Simulation summary

compound & space group & case & observed & method & remark & result \\
\hline
strontium iron oxide (SrFe$_2$O$_6$) & P6$_3$/mcm & - & - & PBEsol+U & not the ground state & largest spin moment on one atom 2.777 μB \\
SrMnSb2 & P4/nmm & +1.5% biaxial strain in the (001) plane, other dimensions held & unstrained SrMnSb2 (orthorhombic Pnma): ordered moment = 4 μB (single crystal, for Mn, 80 K, single-crystal neutron diffraction) & DFT-LDA & - & largest spin moment on one atom 3.594 μB \\
Ruddlesden–Popper bilayer strontium ruthenate & I4/mmm & - & - & DFT (PBEsol) & doubtful: two programs disagree under PBEsol & largest spin moment on one atom 1.166 μB \\
Nb$_3$TiSSe$_7$ & Pm & - & - & HSE06+D3(BJ) & doubtful: a missing or small moment may come from starting with too little spin, or none & largest spin moment on one atom 0.498 μB \\
VKS$_2$O$_8$ & C2/m & - & - & LDA+U & - & largest spin moment on one atom 1.841 μB \\
MnRh2Ga & Fm-3m & spins parallel & - & DFT (PBEsol) & - & largest spin moment on one atom 3.384 μB; density of states within about 0.4 eV of the Fermi level 0.593 states/eV per atom; spin polarisation near the Fermi level 78.30 % \\
neptunium trifluoride & P6$_3$/mmc & - & - & HSE06 hybrid DFT & - & largest spin moment on one atom 3.472 μB \\
neptunium tribromide & P6$_3$/m & - & - & HSE06 hybrid DFT & - & largest spin moment on one atom 3.970 μB \\
NiTa2Cl12 & P-1 & - & - & LDA+U & - & largest spin moment on one atom 1.619 μB \\
Cu$_2$MnGa intermetallic & Fm$\bar{3}$m & all spins aligned parallel & - & MS-B86bl & - & largest spin moment on one atom 3.882 μB \\
FePb$_2$AsO$_6$ & Fm$\bar{3}$m & - & - & LAK & not the ground state & largest spin moment on one atom 4.129 μB \\
UWB4 & Cmmm & +3% biaxial strain in the (001) plane, other dimensions held & - & BLYP & doubtful & largest spin moment on one atom 1.107 μB \\
NiBaTe$_2$O$_8$ & R$\bar{3}$ & 120° spin-spiral state & - & DFT (PBEsol) & - & largest spin moment on one atom 1.483 μB; energy relative to the parallel start -1.959 meV per Ni atom \\
SO$_4$ & C2/c & - & - & rev-vdW-DF2 & - & largest spin moment on one atom 0.440 μB \\
zinc-blende manganese telluride & - & -0.75% equibiaxial strain in (111) & unstrained MnTe (NiAs type, P63/mmc): ordered moment = 5 μB (for Mn) & HSE06 hybrid DFT & - & largest spin moment on one atom 4.522 μB \\
Rb2LiNiF6 & Fm-3m & spins alternating (001) planes & - & PBEsol+SOC & doubtful: the cells may differ in a second way, such as a distortion that only some of them made, so their differences needn't come from the stated change & largest spin moment on one atom 0.770 μB; energy relative to the ferromagnetic start -10.50 meV per Ni atom \\
MnAlSb$_2$O$_8$ & Cmmm & - & - & r2SCAN meta-GGA & - & largest spin moment on one atom 3.739 μB \\
V$_3$Se$_2$Te$_4$ & P$\bar{6}$m2 & - & - & LDA (VWN) & - & largest spin moment on one atom 0.738 μB \\
gadolinium indium oxide (Gd$_2$InO$_2$) & I4/mmm & - & - & HSE06 hybrid DFT & - & largest spin moment on one atom 6.881 μB \\
NiSr$_3$N$_2$O & P4/mmm & - & - & vdW-DF-cx & - & largest spin moment on one atom 0.946 μB \\
gadolinium copper fluoride (GdCuF$_6$) & R$\bar{3}$m & - & - & r2SCAN meta-GGA & - & largest spin moment on one atom 6.761 μB \\
NaFeCr2O8 & C2/m & - & - & PBEsol+U & - & largest spin moment on one atom 4.221 μB \\
manganese copper germanide (Mn$_2$CuGe) & P4/mmm & UUDD spin arrangement & - & AM05 & - & largest spin moment on one atom 2.610 μB; energy relative to the parallel start 59.08 meV per Mn atom \\
chromium molybdenum telluride (Cr$_2$MoTe$_6$) & C2/m & - & - & HSE06 hybrid DFT & doubtful & largest spin moment on one atom 3.150 μB \\